First-principles data

delta-AuSn
functional: PBEsol
volume per atom: 22.5 A^3/atom
measured: volume 22.35 Å³/atom (diffraction)

monoclinic MgPbCl₂Br₂ (Cm)
functional: PBE+D3(BJ)
volume per atom: 28.5 A^3/atom

KMgAs (P4/nmm), +3% biaxial strain in the (100) plane
functional: PBE
volume per atom: 28.9 A^3/atom

tetragonal Ti₂AgIn (P4mm), -1% axial strain in the [100] direction
functional: PET-OMat-S (machine-learned potential)
volume per atom: 18.5 A^3/atom

monoclinic Ge₂InSbTe₅ (Cm)
functional: PET-OMat-S (machine-learned potential)
volume per atom: 33.3 A^3/atom

orthorhombic Zr₂TiC₃ (Immm)
functional: PBE
volume per atom: 12.1 A^3/atom

Ga2Al5As5Sb2 (R3m)
functional: PBEsol
volume per atom: 24.4 A^3/atom

NaCl-type TlI
functional: LDA
volume per atom: 38.1 A^3/atom
measured: TlI (Pm-3m): volume 36.99 Å³/atom (diffraction)

cubic Co₈Au₂Zn₃ (I4̄3m)
functional: PBE
volume per atom: 12.8 A^3/atom

In4PAsSb2 (Pm)
functional: PET-OMat-S (machine-learned potential)
volume per atom: 32.0 A^3/atom

rhombohedral ordered K₀.₈Na₀.₂Cl (R3̄m), (0001) in-plane biaxial strain of -1.2%
functional: MACE-MPA-0 (machine-learned potential)
volume per atom: 30.3 A^3/atom

W4S3Se5 (P3m1), -1% biaxial strain in the (0001) plane
functional: PBE+D3(BJ)
volume per atom: 18.6 A^3/atom

monoclinic InGaAl₂Sb₄ (Cm), -1% axial strain in the [001] direction
functional: PET-OMat-S (machine-learned potential)
volume per atom: 31.5 A^3/atom

orthorhombic SiSe₂ (Ibam)
functional: LDA
remark: doubtful: it relaxed to a cell whose proportions differ from the given one's by over 8%
volume per atom: 25.4 A^3/atom
measured: volume 28.28 Å³/atom (diffraction)

orthorhombic CoAlF₅ (Immm)
functional: PBEsol
volume per atom: 11.5 A^3/atom

monoclinic ordered W₀.₃₇₅Mo₀.₆₂₅N (C2/m), +2% axial strain in the [001] direction
functional: PET-OMat-S (machine-learned potential)
volume per atom: 10.2 A^3/atom

cubic Fe₇Co (Im3̄m)
functional: EAM (force field)
volume per atom: 11.6 A^3/atom

LaMnCrIr2As12 (P-1)
functional: PBE
volume per atom: 18.6 A^3/atom

Sn2BiTaO6 (Fm-3m)
functional: MACE-MPA-0 (machine-learned potential)
volume per atom: 15.7 A^3/atom

Ga2NAs (R3m)
functional: PBE
volume per atom: 17.4 A^3/atom

cubic Sc (Im3̄m)
functional: MS2
volume per atom: 25.2 A^3/atom
measured: Sc (P63/mmc): volume 24.97 Å³/atom (diffraction)

orthorhombic SrCr₂P₂ (Cccm)
functional: PBE
volume per atom: 18.2 A^3/atom

WSeTe (P63mc), -0.75% biaxial strain in the (0001) plane
functional: PET-OMat-S+D3(BJ) (machine-learned potential)
volume per atom: 21.8 A^3/atom

AlB3N4 (Imm2), at 2 GPa
functional: PBE+D4
volume per atom: 9.7 A^3/atom